Computed values

1. ReNCl4 (space group I4), at 6 GPa: HISS calculated min. direct gap 2.258 eV
2. Ge2P2Te5 (space group P-3m1), on the lattice of Ge2As2Te5: HSE06 hybrid DFT calculated min. direct gap 0.490 eV
3. K2TiTeO6 (space group Fm-3m), lattice fixed to that of K2HfTeO6: r2SCAN meta-GGA calculated min. direct gap 1.431 eV
4. OsPSb (space group Pmn2_1), lattice fixed to that of OsAsSb: HSE06 hybrid DFT calculated min. direct gap 1.552 eV
5. ZrTi2SiO8 (space group Cmmm): r2SCAN meta-GGA calculated min. direct gap 2.235 eV
6. BAl3Sb4 (space group R3m), at a pressure of 1.5 GPa: HSE06 hybrid DFT (remark: doubtful) calculated min. direct gap 0.249 eV
7. In3Ga3SSe5 (space group Cm), biaxial ε_∥ = +1.5%, (001) plane: DFT-LDA calculated min. direct gap 0.501 eV
8. half-Heusler TaFeSb, biaxial ε_∥ = +0.8%, (111) plane: HSE06 hybrid DFT calculated min. direct gap 2.406 eV
9. BSe (space group R-3m), +1.6% biaxial strain in the (0001) plane: HSE06+D3(BJ) calculated min. direct gap 3.685 eV, strain energy per atom 7.005 meV atom⁻¹, half-trace of the in-plane stress tensor (compression negative) 4.561 GPa
10. Ca2Al2O5 (space group Ima2): HSE06 hybrid DFT calculated min. direct gap 5.338 eV
11. Sr3Al2As4 (space group C2/m): r2SCAN0 calculated min. direct gap 1.791 eV
12. HgCdC4N4S4 (space group I-4): vdW-DF3-opt1 calculated min. direct gap 2.301 eV; vs observed: band gap = 3.27 eV
13. RbCdInCl6 (space group P312): HLE17 calculated min. direct gap 4.370 eV
14. ordered MgScMo0.5W0.5O4 (space group C2/m), at a pressure of 5 GPa: HSE06 hybrid DFT (remark: not the ground state) calculated min. direct gap 1.790 eV, maximum site-projected spin moment 1.643 μB
15. ordered LiSrP0.5As0.5 (space group P-6m2): HSE06 hybrid DFT calculated min. direct gap 2.041 eV, directionally averaged hole effective mass (harmonic mean) 0.292 m_e
16. BaPtF (space group R-3m): HSE06 hybrid DFT calculated min. direct gap 1.587 eV
17. AgNO3 (space group R-3c): HSE06 hybrid DFT calculated min. direct gap 3.126 eV
18. ScZn3AlO6 (space group R3m): DSH calculated min. direct gap 5.386 eV
19. orthorhombic tridymite (SiO2) (space group C222_1), biaxial ε_∥ = +1%, (100) plane: HSE06 hybrid DFT calculated min. direct gap 7.330 eV, strain energy per atom 0.899 meV atom⁻¹, half-trace of the in-plane stress tensor (compression negative) 0.911 GPa; vs observed: unstrained SiO2 (P42/mnm): optical gap = 8.75 eV (single crystal, 290 K, optical absorption threshold)
20. ordered Ge0.25Sn0.75O2 (space group Pmmm), lattice fixed to that of HfSn3O8: r2SCANh calculated min. direct gap 1.690 eV
21. FrLuS2 (space group P6_3/mmc), lattice fixed to that of FrLuSe2: HSE06 hybrid DFT calculated min. direct gap 2.883 eV
22. MgGeP2 (space group P-4m2), -1.5% [100] uniaxial strain, lateral dimensions fixed: DFT (PBEsol) (remark: doubtful: the gap is so narrow that the bands may be crossed or inverted) calculated min. direct gap 0.181 eV; vs observed: unstrained MgGeP2 (sphalerite, F-43m): band gap = 2.0 eV
23. CsAgTe (space group P4/nmm): TPSSh calculated min. direct gap 1.754 eV
24. LaBiAl2O6 (space group R3): r2SCAN+D4 calculated min. direct gap 4.004 eV
25. ScWN3 (space group Pm), lattice fixed to that of YWN3: HSE06 hybrid DFT calculated min. direct gap 1.399 eV
26. Sb4Se3 (space group Pnma): vdW-DF-cx calculated min. direct gap 1.151 eV
27. ordered Mg0.25Zn0.75Se0.75Te0.25 (space group Amm2), biaxial ε_∥ = +1.5%, (001) plane: DFT (PBEsol) calculated min. direct gap 1.153 eV
28. ordered Mg0.25Zn0.75S0.5Te0.5 (space group Pm): mBJ calculated min. direct gap 1.991 eV
29. BiSeBr (space group P63mc), +1.5% biaxial strain in the (0001) plane: RS-DDH+SOC calculated min. direct gap 1.168 eV; vs observed: BiSeBr (Pnma): smallest direct gap = 1.54 eV (film, room-temperature photoluminescence peak)
30. ordered Cs0.5Rb0.5AuO2 (space group Amm2), at a pressure of 3 GPa: HSE06 hybrid DFT calculated min. direct gap 3.799 eV
31. ScPO4 (space group Cmmm): HSEsol calculated min. direct gap 2.922 eV
32. ordered Ga0.5Al0.25In0.25As0.75Sb0.25 (space group Cm), biaxial ε_∥ = -1%, (100) plane: HSEsol+SOC calculated min. direct gap 0.980 eV, strain energy per atom 2.394 meV atom⁻¹, half-trace of the in-plane stress tensor (compression negative) -1.567 GPa